Calculated properties

| Compound | Symmetry | Functional | Result | experimental value |
|---|---|---|---|---|
| VOSe | P21/c | r2SCAN+rVV10 | V/N 16 Å³ per atom | - |
| yttria (Y2O3) | P42/nmc, No. 137 | the learned potential PET-MAD, at its own relaxed structure and not DFT's | volume V after geometry optimisation with a machine-learned force field 15.40 Å³ per atom; formation energy ΔEf with structures relaxed and evaluated by a machine-learned interatomic potential -3.743 eV atom⁻¹; ΔE_MLIP vs. competing phases (all phases MLIP-relaxed) 151 meV per atom | Y2O3 (Ia-3): volume 14.87 Å³/atom (diffraction); Y2O3 (cubic, Ia-3): formation enthalpy -455.4 kcal/mol (298 K) |
| Na3HfRuO6 | R-3c, No. 167 | r2SCAN | formation energy from the elements -2.1 eV atom⁻¹ | - |
| Cu6NiAl7Te14 | P-4m2, No. 115 | r2SCAN | V/N 27 Å³ per atom | - |